{"formula": "ordered Zn0.5Hg0.5S0.25Se0.25Te0.5", "sg": "Fmm2", "xc": "PBEsol", "polycrystalline shear wave velocity [km s⁻¹]": 1.653, "θ_D^el [K]": 183.7}
{"formula": "Mg2Zn4SeS4Te", "sg": "P3", "xc": "HSE06", "polycrystalline shear wave velocity [km s⁻¹]": 2.548, "θ_D^el [K]": 299.5}
{"formula": "ordered SrZn0.5Cd0.5OSe", "sg": "Cm", "xc": "PBEsol", "polycrystalline shear wave velocity [km s⁻¹]": 2.186, "θ_D^el [K]": 260.7}
{"formula": "Y-Cu-Ag-Zn compound YCuAg3Zn2", "sg": "Fmm2", "xc": "PET-OMat-S (machine-learned potential)", "polycrystalline shear wave velocity [km s⁻¹]": 1.596, "θ_D^el [K]": 206.2}
{"formula": "ordered Mg0.5Cd0.25Zn0.25Te0.25Se0.75", "sg": "Pmm2", "xc": "PBEsol", "polycrystalline shear wave velocity [km s⁻¹]": 1.912, "θ_D^el [K]": 212.8}
{"formula": "ordered HgSe0.5S0.25Te0.25", "sg": "Amm2", "xc": "Stillinger-Weber (force field)", "polycrystalline shear wave velocity [km s⁻¹]": 1.490, "θ_D^el [K]": 162.9}
{"formula": "Y3LuAg2O4", "sg": "Amm2", "xc": "MACE-MPA-0 (machine-learned potential)", "polycrystalline shear wave velocity [km s⁻¹]": 2.158, "θ_D^el [K]": 272.4}
{"formula": "lanthanum yttrium thallium sulfide (LaYTl2S4)", "sg": "P2/m", "xc": "PBEsol", "polycrystalline shear wave velocity [km s⁻¹]": 2.073, "θ_D^el [K]": 230.4}
{"formula": "ordered CsNa0.5Li0.5MnTe2", "sg": "C222", "xc": "PET-OMat-S (machine-learned potential)", "remark": "not the ground state", "polycrystalline shear wave velocity [km s⁻¹]": 1.456, "θ_D^el [K]": 147.4}
{"formula": "Na4SeS3", "sg": "P3m1", "xc": "PBEsol", "polycrystalline shear wave velocity [km s⁻¹]": 2.402, "θ_D^el [K]": 282.2}
{"formula": "calcium platinum oxide (Ca2PtO4)", "sg": "Imma", "xc": "PBEsol", "polycrystalline shear wave velocity [km s⁻¹]": 2.161, "θ_D^el [K]": 302.7}
{"formula": "cesium cadmium zirconium sulfide (Cs2Cd3Zr2S8)", "sg": "P-1", "xc": "PBEsol", "polycrystalline shear wave velocity [km s⁻¹]": 1.393, "θ_D^el [K]": 152.0}
{"formula": "Cr-Rh compound CrRh4", "sg": "I4/m", "xc": "PBEsol", "polycrystalline shear wave velocity [km s⁻¹]": 3.700, "θ_D^el [K]": 517.5}
{"formula": "ordered Mg0.25Cd0.75Se0.25Te0.75", "sg": "Pmm2", "xc": "optPBE-vdW", "polycrystalline shear wave velocity [km s⁻¹]": 1.597, "θ_D^el [K]": 164.6}
{"formula": "RbCdYBr5Cl", "sg": "P1", "xc": "PBEsol", "polycrystalline shear wave velocity [km s⁻¹]": 1.131, "θ_D^el [K]": 114.2}
{"formula": "ordered Sc0.5In0.5YN2", "sg": "Cm", "xc": "PBEsol", "polycrystalline shear wave velocity [km s⁻¹]": 4.073, "θ_D^el [K]": 571.1}
{"formula": "Ta-V-Au compound TaVAu10", "sg": "Imm2", "xc": "PET-OMat-S (machine-learned potential)", "remark": "not the ground state", "polycrystalline shear wave velocity [km s⁻¹]": 1.490, "θ_D^el [K]": 192.9}
{"formula": "magnesium selenide (MgSe)", "sg": "R3m", "xc": "PBEsol", "polycrystalline shear wave velocity [km s⁻¹]": 2.124, "θ_D^el [K]": 239.9}
{"formula": "gadolinium copper oxide (Gd3CuO6)", "sg": "P-1", "xc": "PBEsol", "polycrystalline shear wave velocity [km s⁻¹]": 2.662, "θ_D^el [K]": 376.4}
{"formula": "strontium silicide (SrSi2)", "sg": "Pnma", "xc": "PBEsol", "polycrystalline shear wave velocity [km s⁻¹]": 2.759, "θ_D^el [K]": 313.4, "observed": "SrSi2 (P4332): Debye temperature = 380 K (polycrystal, from elastic constants, quoted from Hashimoto et al.)"}
{"formula": "Na2InI3", "sg": "Immm", "xc": "PBEsol", "polycrystalline shear wave velocity [km s⁻¹]": 1.335, "θ_D^el [K]": 135.2}
{"formula": "calcium titanium oxide (Ca2TiO4)", "sg": "Pbam", "xc": "PBEsol", "polycrystalline shear wave velocity [km s⁻¹]": 4.496, "θ_D^el [K]": 652.3}
{"formula": "Mg2Cd4SeSTe4", "sg": "C2", "xc": "PET-OMAD-S (machine-learned potential)", "polycrystalline shear wave velocity [km s⁻¹]": 1.482, "θ_D^el [K]": 164.9}
{"formula": "Y-Lu-Zn-In compound Y3LuZn2In2", "sg": "I4mm", "xc": "SevenNet-l3i5 (machine-learned potential)", "remark": "doubtful: it relaxed to a cell whose proportions differ from the given one's by over 8%", "polycrystalline shear wave velocity [km s⁻¹]": 1.520, "θ_D^el [K]": 175.7}